Computed values

1. lead(II) iodide, two-dimensional (2D) nanosheet: PBEsol calculated smallest valence-to-conduction band gap at the same k-point 2.815 eV
2. BeS in P-3m1: HSE06+D3 calculated smallest valence-to-conduction band gap at the same k-point 5.855 eV, direction-averaged hole mass m_h (harmonic mean) 0.840 mₑ
3. monoclinic Zr3Se4Te2 in No. 12: HSE06+D3(BJ) calculated smallest valence-to-conduction band gap at the same k-point 0.721 eV
4. tetragonal Au2CdSiSe4 in No. 121: PBE0 calculated smallest valence-to-conduction band gap at the same k-point 1.058 eV
5. tetragonal ordered Zr0.75Ti0.25O2 in No. 121, +0.8% biaxial strain in the (001) plane: PBEsol calculated smallest valence-to-conduction band gap at the same k-point 3.422 eV
6. monoclinic Na2YScTe4 in No. 10: HSE06 calculated smallest valence-to-conduction band gap at the same k-point 1.639 eV, direction-averaged hole mass m_h (harmonic mean) 0.319 mₑ
7. tetragonal Ca4Zr3O10 in No. 139: r2SCAN+rVV10 calculated smallest valence-to-conduction band gap at the same k-point 4.041 eV
8. SrCaFeN2 in C2/m, -1.5% uniaxial strain along [100]: HSE06 calculated smallest valence-to-conduction band gap at the same k-point 2.215 eV, maximum local spin moment 3.220 Bohr magnetons, ΔE vs. the undeformed cell 0.524 meV/atom, σ (uniaxial, tension positive) -0.569 GPa
9. monoclinic Ca4Bi4O8IBr3 in No. 8, -1.5% biaxial strain in the (010) plane: vdW-DF-C09 calculated smallest valence-to-conduction band gap at the same k-point 3.203 eV
10. LaH2Br in R-3m, +1.5% shear strain between [11-20] and [0001]: vdW-DF calculated smallest valence-to-conduction band gap at the same k-point 2.908 eV
11. cubic Ca2HgSn in No. 225: MGGAC calculated smallest valence-to-conduction band gap at the same k-point 0.238 eV
12. rhombohedral PbGe3Te4 in No. 160: QSGW calculated smallest valence-to-conduction band gap at the same k-point 1.102 eV, median photon energy of the optical transitions 2.507 eV
13. vacancy-ordered double perovskite cesium platinum iodide, +1.5% biaxial strain in the (111) plane, other dimensions held: HSE06@PBE calculated smallest valence-to-conduction band gap at the same k-point 1.383 eV; vs expt.: unstrained Cs2PtI6 (Fm-3m): optical gap = 1.3 eV (powder, UV-vis-NIR with integrating sphere)
14. orthorhombic ordered Si1.5Ge0.5C in No. 36, +0.5% uniaxial strain along [100]: GLLB-SC calculated smallest valence-to-conduction band gap at the same k-point 2.302 eV
15. BeCd3Se2Te2 in Pmm2, on the lattice of BeHg3Se2Te2: AM05 calculated smallest valence-to-conduction band gap at the same k-point 0.667 eV
16. orthorhombic ordered In0.75Ga0.25As in No. 38: HSE06 calculated smallest valence-to-conduction band gap at the same k-point 0.610 eV; vs expt.: In0.75Ga0.25As (alloy, F-43m): band gap = 0.57 eV (12 K, band-to-band photoluminescence peak)
17. tetradymite-type Bi2Te2Se, +1.5% uniaxial strain along [1-100]: HSE06+D3 calculated smallest valence-to-conduction band gap at the same k-point 0.563 eV, ΔE vs. the undeformed cell 1.397 meV/atom, σ (uniaxial, tension positive) 0.917 GPa; vs expt.: unstrained Bi2Te2Se (kawazulite, rhombohedral tetradymite-type, R-3m): band gap = 0.3 eV (single crystal, 295 K, infrared reflectance with Kramers-Kronig analysis)
18. orthorhombic carbon tetrafluoride in No. 36, at 1 GPa: mTASK calculated smallest valence-to-conduction band gap at the same k-point 14.23 eV
19. trigonal MgZn2O3 in No. 156, -1.2% uniaxial strain along [11-20]: GW (G₀W₀@r2SCAN) calculated smallest valence-to-conduction band gap at the same k-point 3.023 eV; vs expt.: MgZn2O3 (alloy, P63mc): band gap = 3.99 eV (film, optical transmission)
20. C40H60N2O6 in P-1, at 4 GPa: N12-SX calculated smallest valence-to-conduction band gap at the same k-point 1.605 eV; vs expt.: C40H60N2O6 (P-1): optical gap = 1.91 eV (film, optical absorption)
21. ScInS2 in P63/mmc: HSE06 calculated smallest valence-to-conduction band gap at the same k-point 2.204 eV, direction-averaged hole mass m_h (harmonic mean) 0.291 mₑ
22. tetragonal K2LiAg3V2O8 in No. 81: HSE06 calculated smallest valence-to-conduction band gap at the same k-point 3.172 eV
23. triclinic C6H2Ga2Cl2O4 in No. 2, -0.8% uniaxial strain along [100]: r2SCAN+D3(BJ) calculated smallest valence-to-conduction band gap at the same k-point 1.847 eV
24. rhombohedral Mg3HgZn3O7 in No. 160: HSE06 calculated smallest valence-to-conduction band gap at the same k-point 1.197 eV
25. trigonal Mg4Ta2O9 in No. 147: HSE06@PBE calculated smallest valence-to-conduction band gap at the same k-point 2.634 eV
26. monoclinic Na2NiO3 in No. 12, on the lattice of Na2PdO3: HSE06 calculated smallest valence-to-conduction band gap at the same k-point 2.376 eV
27. monoclinic C6H6F8O6 in No. 15, at 3 GPa: HSE06+D3(BJ) (remark: doubtful: the cell may not be fully relaxed) calculated smallest valence-to-conduction band gap at the same k-point 6.590 eV
28. Cu5FCl4 in I4/mmm: mBJ calculated smallest valence-to-conduction band gap at the same k-point 1.490 eV
29. triclinic SrAg2SnS3Se in No. 1, +0.75% uniaxial strain along [010]: HSE06 calculated smallest valence-to-conduction band gap at the same k-point 1.867 eV, ΔE vs. the undeformed cell 0.072 meV/atom, σ (uniaxial, tension positive) 0.171 GPa
30. monoclinic Hf3Ti2S5Se5 in No. 8, -3% biaxial strain in the (010) plane: HSE06+D3(BJ) calculated smallest valence-to-conduction band gap at the same k-point 0.604 eV
31. monoclinic Cu3AgCd2Si2Se8 in No. 5: HSE06 calculated smallest valence-to-conduction band gap at the same k-point 1.476 eV
32. monoclinic Ti2ZnBr4 in No. 12: TM calculated smallest valence-to-conduction band gap at the same k-point 0.290 eV